At the r2SCAN level, GaBAs2 (Fmm2) shows an a-axis length of 7.405 Å, a lattice parameter b of 14.86 Å and a lattice parameter c of 10.38 Å.
According to r2SCAN, Pd substituting for Au in Au3Cu2Zn3 (P-62m) (1 in 9) (remark: doubtful: the k-mesh, or the interpolation on it, may be too coarse) has an a-axis length of 7.090 Å and a lattice parameter c of 2.791 Å.
At the r2SCAN level, LaIr4B4 (P42/n) shows an a-axis length of 7.717 Å and a lattice parameter c of 3.961 Å. In the lab, it shows a = 7.672, c = 3.974 Å (diffraction).
At the r2SCAN level, Ga_Sn in HfSn2PtS8 (C2/m) (1/4 substitution) shows an a-axis length of 12.38 Å, a lattice parameter b of 7.355 Å, a lattice parameter c of 7.012 Å, an average distance from the dopant site to its 6 nearest neighbors of 2.479 Å and a relative change in volume per atom of -2.082 %.
According to r2SCAN+D3(BJ), Sn substituting for Ta (site 2 of 2) in 4Hb-TaS2 (P63/mmc) (1 in 12) has an a-axis length of 3.366 Å, a lattice parameter c of 23.87 Å, an average distance from the dopant site to its 6 nearest neighbors of 2.614 Å and a relative change in volume per atom of 2.005 %.
At the PBEsol level, CePdGa6 (P4/mmm) shows an a-axis length of 4.313 Å and a lattice parameter c of 7.788 Å. When it is measured, a = 4.35, c = 7.922 Å (single crystal, single-crystal X-ray diffraction).
According to r2SCAN, Ti4Cr2C3N3 (P3m1) has an a-axis length of 3.023 Å and a lattice parameter c of 14.55 Å.
According to r2SCAN, Hf4TiC5 (I4/m) has an a-axis length of 7.249 Å, a lattice parameter c of 4.592 Å, a density ρ of 11.31 g/cm³, a ⟨dNN⟩ of 2.270 Å and a shortest interatomic contact of 2.256 Å.